First-principles data

Calculations on Nb4AsP3 (space group C2) with r²SCAN+rVV10 yield a DOS near E$_F$ (about ±0.4 eV) of 0.238 states/eV per atom.
With GGA-PBEsol, we obtain for the Ti-Ag-Cu compound Ti$_4$AgCu$_3$ (space group Amm2, no. 38) (biaxial ε$_∥$ = -1%, (001) plane) a distance from silver to the furthest atom in its first coordination sphere of 2.763 Å and an out-of-plane strain ε$_⊥$ for the (001) orientation of 1.284 %.
Calculations on ZrNbAu2 (space group Amm2) with r²SCAN yield a cell volume per atom of 19 A^3/atom.
With revPBE+D3, we obtain for hexagonal Lu$_2$O$_3$ a cell volume per atom of 13 A^3/atom. Experimentally, Lu2O3 (I213) has a volume of 13.94 Å³/atom (diffraction).
With GGA-PBEsol, we obtain for tungsten molybdenum silicide (WMoSi$_4$) (space group C2/m, no. 12) (uniaxial strain ε = +1% along [100]) (remark: doubtful: the average over energy may be far from the value at the Fermi level itself, and can even change the other way) a DOS near E$_F$ (about ±0.2 eV) of 0.092 states/eV per atom.
Calculations on TiTaMo (space group Imma) (+1.8% shear strain between [100] and [001]) with GGA-PBEsol yield a DOS near E$_F$ (about ±0.2 eV) of 0.847 states/eV per atom, an energy difference ΔE with respect to the unstrained lattice of 0.806 meV per atom and a shear stress σ$_s$ of 0.878 GPa.
With GGA-PBE, we obtain for CMg$_3$Te (space group Pm$\bar{3}$m, no. 221) (+1.6% (001) biaxial strain, out-of-plane dimension fixed) an energy difference ΔE with respect to the unstrained lattice of 3.899 meV per atom and an avg. in-plane stress (+ = tension) of 2.398 GPa.
Calculations on GeN$_8$Si$_5$ (space group I$\bar{4}$, no. 82) with PBE0@PBE yield a computed band-gap energy of 5.9 eV.
Calculations on B$_4$CdH$_{16}$Mn (space group Cmm2, no. 35) with GGA-PBEsol yield a crystal density of 2.004 g/cm³, a nearest-neighbor distance averaged over all atoms of 1.304 Å, an a of 8.131 Å, a length of lattice vector b of 8.220 Å, a lattice parameter c of 5.622 Å and an average distance from the Mn site to its 12 nearest neighbors of 2.175 Å.
Calculations on the Lu-Ni-Sn compound LuNi$_4$Sn (space group F$\bar{4}$3m, no. 216) (biaxial ε$_∥$ = +1.5%, (001) plane) with GGA-PBE yield a DOS near E$_F$ (about ±0.2 eV) of 0.895 states/eV per atom, an energy difference ΔE with respect to the unstrained lattice of 3.043 meV per atom and an avg. in-plane stress (+ = tension) of 2.369 GPa.
Calculations on AsGaInN (space group R3m, no. 160) with MACE-MPA-0 (machine-learned potential) yield an elastic stiffness constant C$_{44}$ of 21.67 GPa.
Calculations on lanthanum yttrium aluminum oxide (LaYAl$_2$O$_6$) (space group R32, no. 155) with PBE0@PBE yield a computed band-gap energy of 7.4 eV.